Computed values

HSEsol predicts that BiSe2 (C2/m, no. 12) ((001)-plane biaxial strain: +1.5%) has a theoretical band gap of 1.17 eV.
vdW-DF-cx gives Ag3GaTe4 (I-42m, no. 121) a theoretical band gap of 0.00 eV.
PBEsol predicts that CNNaO (R3m, no. 160) has a theoretical band gap of 4.39 eV.
BEEF-vdW predicts that Se10Ta4W (R3m, no. 160) has a theoretical band gap of 0.00 eV.
r2SCAN predicts that Gd2SbO2 (I4/mmm) has a theoretical band gap of 0.00 eV.
rSCAN gives Th2NiSnN2As2 (P-4m2) a theoretical band gap of 0.00 eV.
BEEF-vdW gives Ta7Ti3 (C2/m, no. 12) a theoretical band gap of 0.00 eV.
HSE03 gives SnSe2 (R-3m) (+2% uniaxial strain along [11-20]) a theoretical band gap of 0.86 eV. In experiments on unstrained SnSe2 (1T layered hexagonal (trigonal), P-3m1), the band gap is 1.0 eV (optical absorption).